First-principles data

Task: estimate the PET-MAD-S 1.6 (machine-learned potential) result for In₄BAs₃Sb₂ (Cm) (ε_biax = +1% in the (001) plane).
Answer: volume 27.5 Å³ per atom

In the lab, CH6N4O4 (P21/c) at ambient pressure shows a volume of 9.09 Å³/atom (296 K, diffraction).
Task: estimate the r2SCAN+D3(BJ) result for CH₆N₄O₄ (P2₁/c) (pressurized to 2 GPa).
Answer: volume 8.0 Å³ per atom

Task: estimate the GGA-PBEsol result for intermetallic Sc₂PdNi₃Al₂ (P3m1).
Answer: volume 14.8 Å³ per atom

Task: estimate the MACE-MPA-0 (machine-learned potential) result for La₂PdCuO₆ (lanthanum palladium copper oxide) (R3̄).
Answer: volume 12.5 Å³ per atom

Q: What does PET-MAD-S 1.6+D3(BJ) (machine-learned potential) give for CH₃N₃O₂Se (P1̄)?
A: The volume is 11.7 Å³ per atom.

Task: estimate the GGA-PBEsol result for GeTe₂ (I4̄2d).
Answer: volume 31.9 Å³ per atom

Q: What does r²SCAN give for Zr2Ta2NbCo (C2/m)?
A: The volume is 18.6 Å³ per atom.

Task: estimate the MACE-MPA-0 (machine-learned potential) result for intermetallic LaZn₂GaAl (Imm2) (ε_biax = -0.5% in the (001) plane).
Answer: volume 20.0 Å³ per atom

Q: What does PET-MAD-S 1.6 (machine-learned potential) give for NaTlGeF₆ (F4̄3m)?
A: The volume is 15.7 Å³ per atom.

Q: What does GGA-PBEsol give for Ta₂Nb₂SiC₂ (R3m) (R3m-type order, 21% pairs of dissimilar atoms)?
A: The volume is 13.8 Å³ per atom.

Q: What does PET-OMat-S (machine-learned potential) give for Cd₃STe₂ (P1)?
A: The volume is 29.1 Å³ per atom.

Q: What does PET-MAD-S 1.6 (machine-learned potential) give for SrZrF6 (R-3)?
A: The volume is 21.6 Å³ per atom.

Task: estimate the GGA-PBEsol result for GeSc₂S₄ (Fmmm) (remark: doubtful: it relaxed to a cell whose proportions differ from the given one's by over 8%).
Answer: volume 19.4 Å³ per atom

Task: estimate the PET-OMat-S (machine-learned potential) result for intermetallic Zr₄MoCo (I422).
Answer: volume 19.9 Å³ per atom

Q: What does r2SCAN+D3(BJ) give for Te₂Se (P6₃mc) (uniaxial strain ε = +3% along [0001])?
A: The volume is 31.0 Å³ per atom.

Task: estimate the r²SCAN result for intermetallic TaNb₃Mo₃Al (R3) (ε_biax = -1.5% in the (112̄0) plane).
Answer: volume 16.5 Å³ per atom

In experiments on unstrained BaYb2NiO5 (Immm), the volume is 13.11 Å³/atom (diffraction).
Q: What does r²SCAN give for BaYb₂NiO₅ (barium ytterbium nickel oxide) (Immm) (uniaxial strain ε = +0.75% along [001])?
A: The volume is 13.1 Å³ per atom.

Q: What does PET-OMat-S (machine-learned potential) give for CoPS (Pca2₁)?
A: The volume is 13.2 Å³ per atom.

Task: estimate the HSE06 result for Ag₃TaSSe₃ (R3m) (ε_biax = +2% in the (112̄0) plane).
Answer: volume 31.3 Å³ per atom

Task: estimate the r²SCAN result for CeRu2BP (Cmcm).
Answer: volume 15.4 Å³ per atom

Q: What does HSE06 give for intermetallic Ti₂NbCu₆Al₃ (P4/mmm) (remark: doubtful)?
A: The volume is 13.9 Å³ per atom.

Task: estimate the r²SCAN result for ScBi₂O₄Cl (P4/mmm).
Answer: volume 15.8 Å³ per atom

Task: estimate the PET-OMAD-S (machine-learned potential) result for intermetallic Ta₄AlSn (I422).
Answer: volume 18.0 Å³ per atom

Q: What does r²SCAN give for intermetallic Y₃Pd₃Zn₂Cd (Amm2)?
A: The volume is 20.2 Å³ per atom.